First-principles data

MS-B86bl gives Mn4GaC (manganese gallium carbide) (space group I422) (remark: not the ground state; doubtful) a mean atomic volume of 10.0 Å³ per atom.
vdW-DF3-opt2 gives D022 tantalum trialuminide a mean atomic volume of 15.9 Å³ per atom. As measured, TaAl3 (I4/mmm) has a volume of 15.75 Å³/atom (293 K, diffraction).
LDA predicts that Li1 Na2 P1 Se4 (space group I-4) has a mean atomic volume of 23.4 Å³ per atom.
LDA gives Se1 Te1 Zr1 (space group P3m1) a mean atomic volume of 25.8 Å³ per atom.
N12-SX gives Br1 Na1 O6 Ra2 (space group Fm-3m) a mean atomic volume of 14.7 Å³ per atom.
PET-MAD-S 1.6 (machine-learned potential) gives the Ba-Pd-Zn-Ga compound BaPdZnGa (space group R3m) a mean atomic volume of 24.4 Å³ per atom.
MACE-MPA-0 (machine-learned potential) predicts that NbW2Mo2C5 (niobium tungsten molybdenum carbide) (space group P3m1) has a mean atomic volume of 10.5 Å³ per atom.
r2SCAN predicts that B1 N3 Sc2 (space group C2/m) has a mean atomic volume of 10.8 Å³ per atom.